{"compound": "CsKMnGa₄O₉", "space_group": "Cmcm", "method": "r2SCAN+U", "ρ [g/cm^3]": 5.17, "formation energy ΔE_cp relative to the most competing phases [meV/atom]": 9}
{"compound": "Cu₃ZnSb₂", "space_group": "P-4m2", "method": "r²SCAN", "bulk modulus [GPa]": 92}
{"compound": "Li2GeO3", "space_group": "Aem2", "method": "PBE", "formation energy from the elements [eV per atom]": -1.95}
{"compound": "Li2VSiO5", "space_group": "P4/nmm", "method": "PBE", "maximum local magnetic moment [Bohr magnetons]": 0.67, "magnetization [T]": 0.00, "E(lowest non-FM order) − E(FM) [meV per magnetic atom]": -2, "observed": "ordered moment = 0.63 μB (for V, 1.44 K, neutron powder diffraction)"}
{"compound": "Cd2As3I", "space_group": "C2/c", "method": "r²SCAN", "ρ [g/cm^3]": 5.86, "formation energy ΔE_cp relative to the most competing phases [meV/atom]": -11, "atomization energy per atom [eV per atom]": 2.31}
{"compound": "K₂HgSn", "space_group": "Cmcm", "method": "PBE", "ρ [g/cm^3]": 4.23, "atomization energy per atom [eV per atom]": 1.54}
{"compound": "NiMn₁₂Cl₂₀F₆", "space_group": "P-3", "method": "r2SCAN+U+rVV10", "calculated band gap E_g [eV]": 2.51}
{"compound": "NbNiSn", "space_group": "P6₃/mmc", "system": "ISPIN = 1", "method": "r²SCAN", "modulus of elasticity in shear [GPa]": 62, "Young's modulus [GPa]": 165}
{"compound": "BaHPO₄·H₂O", "space_group": "P1", "method": "HSE06", "calculated band gap E_g [eV]": 7.17}
{"compound": "sodium metaniobate", "space_group": "Pm-3m", "method": "PBE", "ρ [g/cm^3]": 4.33, "formation energy ΔE_cp relative to the most competing phases [meV/atom]": 38, "atomization energy per atom [eV per atom]": 5.97, "observed": "NaNbO3 (lueshite, Pbcm): density = 4.575 g/cm³ (X-ray density)"}
{"compound": "CsInTe₂", "space_group": "I4/mcm", "method": "HSE06", "calculated band gap E_g [eV]": 1.93, "observed": "band gap = 2.16 eV"}
{"compound": "KMgH3", "space_group": "Pm-3m", "method": "PBE", "ρ [g/cm^3]": 1.69, "formation energy ΔE_cp relative to the most competing phases [meV/atom]": -26, "atomization energy per atom [eV per atom]": 2.09}